{"formula": "ZnSe", "sg": "P42/mnm", "xc": "r2SCAN+D3(BJ)-ATM", "volume [Å³/atom]": 23.6, "experimental value": "ZnSe (F-43m): volume = 22.55 Å³/atom (diffraction)"}
{"formula": "trigonal BaCaAg2As2", "sg": "P-3m1", "case": "biaxially strained by +2% in the (11-20) plane", "xc": "LDA+SOC", "volume [Å³/atom]": 23.6}
{"formula": "rhombohedral KInC2O6", "sg": "R-3", "case": "biaxially strained by -0.8% in the (0001) plane", "xc": "DFT (PBEsol)", "volume [Å³/atom]": 13.1}
{"formula": "rhombohedral Ga3BP4", "sg": "R3m", "case": "[0001] axis strained uniaxially by -1%", "xc": "r2SCAN meta-GGA", "volume [Å³/atom]": 18.0}
{"formula": "rhombohedral ordered Ba0.5Ca0.5F", "sg": "R-3m", "xc": "DFT (PBEsol)", "volume [Å³/atom]": 25.8}
{"formula": "tetragonal K3VO4 (potassium orthovanadate)", "sg": "I-42m", "case": "biaxially strained by +2% in the (001) plane", "xc": "DFT-LDA", "volume [Å³/atom]": 18.8, "experimental value": "unstrained K3VO4 (I-42m): volume = 17.82 Å³/atom (diffraction)"}
{"formula": "tetragonal Cs2Li4Br5Cl", "sg": "I-42m", "xc": "DFT (PBEsol)", "volume [Å³/atom]": 28.1}
{"formula": "tetragonal SrCuO2", "case": "[110] axis strained uniaxially by +2.4%", "xc": "r2SCAN meta-GGA", "volume [Å³/atom]": 13.3}